Computed values

HfBeGa2(212) surface [P4/mmm, No. 123]; PBEsol; γ_surf 1.69 J m-2
MgTaVCoIr2Sb3 [Pna21, No. 33]; r²SCAN; bulk modulus B0 130 GPa
LuHfTaO3 [P-6, No. 174]; r²SCAN; density 13.02 g/cm3; formation energy ΔEcp relative to the most competing phases 539 meV atom⁻¹; cohesive energy of the solid 7.04 eV atom⁻¹
Rb2Si2O5 [P-43m, No. 215]; r²SCAN; density 3.11 g/cm3; formation energy ΔEcp relative to the most competing phases 72 meV atom⁻¹; cohesive energy of the solid 5.44 eV atom⁻¹; vs lab value: Rb2Si2O5 (amorphous): density = 3.275 g/cm³
Nb9Bi [P4/mmm, No. 123]; r²SCAN; G 22 GPa; E 64 GPa
CaMnSiS4 [I-4, No. 82]; r²SCAN; atomic volume 21.9 Å³ per atom
Fe2Co2NiAl [P-3m1, No. 164]; r²SCAN; net magnetic moment μ 1.66 μB per atom
Li6Sn4S5 [C2/m, No. 12]; r2SCAN+rVV10; atomic volume 23.3 Å³ per atom
KAgTa2Si4O14 [Pc, No. 7]; HSEsol; calculated smallest valence-to-conduction band separation at the same k-point 5.41 eV; calculated energy gap including spin-orbit interaction 5.30 eV; density 4.70 g/cm3; formation energy ΔEcp relative to the most competing phases 15 meV atom⁻¹
AgAuHg [Ama2, No. 40]; r2SCAN+rVV10; enthalpy of formation -0.01 eV atom⁻¹
Cu2NiTiO4 [C2/c], double counting: following, bands: r2scan, kelvin: 600, wavelength: 633; r2SCAN+DMFT at 600 K with no U on the anions; energy gap of the paramagnetic state in the DFT+DMFT calculation of optical properties 1.7 eV; reflectance at a wavelength of 633 nm from dynamical mean-field theory 27 %; α(633 nm) from DMFT 4.7 per μm; photon energy at which an insulator's DMFT absorption coefficient reaches 5 μm⁻¹ 2.0 eV; DMFT-calculated solar absorptivity at a film thickness of 200 nm 40 %
Ag4CdSi2Te7 [C2]; r²SCAN; G 15 GPa; E 40 GPa
CsDySb2TeSe4 [Pnma, No. 62]; HSE06 (remark: 4f levels left out); calculated smallest valence-to-conduction band separation at the same k-point 1.50 eV
LaCuO2 [P63/mmc, No. 194]; PBEsol, Reuss's bound at 300 K; Reuss lower bound on the bulk modulus at T = 300 K from GGA-PBEsol 106.8 GPa; vs lab value: LaCuO2 (delafossite, R-3m): bulk modulus = 154 GPa (powder, 298 K, 3rd-order Birch-Murnaghan fit, high-pressure XRD)
Ba2CuO3 [Immm]; r2SCAN+U; G 41 GPa; E 107 GPa
Ta2Nb6B(021) surface [Cmcm, No. 63]; r²SCAN; E_vac − EF 3.61 eV
LaYB4C4 [P4/mbm, No. 127]; r²SCAN; G 123 GPa; E 300 GPa
RbBa2SiO4F [I4/mcm, No. 140]; HSEsol; calculated smallest valence-to-conduction band separation at the same k-point 6.23 eV; density 5.30 g/cm3; formation energy ΔEcp relative to the most competing phases 39 meV atom⁻¹
ScSbTe [P4/nmm], (101) surface; r2SCAN+rVV10; E_vac − EF 4.91 eV
InP6N11 [Cm, No. 8]; HSE06; net magnetic moment μ 0.00 μB per atom
Bi2SeS2 [Pnma, No. 62]; r²SCAN; enthalpy of formation -0.42 eV atom⁻¹
LaB2C2 [P4/mbm, No. 127], spin-orbit: if heavy; linear response in r2SCAN; electron-phonon mass enhancement parameter λ 0.34
TiWO4 [P21/m, No. 11]; HSE06 (remark: without spin-orbit coupling); calculated bandgap energy 0.00 eV
InGeSe3 [P-31m, No. 162]; r2SCAN+rVV10; lattice thermal conductivity along the most conductive direction at 300 K (BTE, r2SCAN) 4.56 W/mK
Mg3VO4 [R-3m, No. 166], temperature: 300; Boltzmann equation in r2SCAN+U; r2SCAN+U BTE mode-averaged phonon linewidth normalized by frequency at 300 K 0.65 %; wave-like tunneling fraction of the lattice thermal conductivity at 300 K from the Boltzmann transport equation with r2SCAN+U 1.21 %
ScB12 [I-42m]; r²SCAN; enthalpy of formation -0.23 eV atom⁻¹
MgW2C3 [P63/mmc, No. 194]; r²SCAN; atomic volume 10.7 Å³ per atom
KNaGdScS4 [P21/m, No. 11]; HSE06; calculated smallest valence-to-conduction band separation at the same k-point 2.79 eV
Zr5Pb3 [P63/mcm, No. 193]; r²SCAN; enthalpy of formation -0.38 eV atom⁻¹; vs lab value: formation enthalpy = -404 kJ/mol, or -0.524 eV per atom (give or take 0.032, by direct synthesis calorimetry)
YbIr4Ge2P10 [C2/m, No. 12]; r²SCAN; enthalpy of formation -0.75 eV atom⁻¹
Nb4CoSi [P4/mcc, No. 124]; r²SCAN; bulk modulus B0 200 GPa
In2Sn2Te3 [R-3m]; r2SCAN+rVV10; density 6.33 g/cm3; formation energy ΔEcp relative to the most competing phases 91 meV atom⁻¹; cohesive energy of the solid 3.06 eV atom⁻¹; total DOS at the Fermi energy 0.15 per eV per atom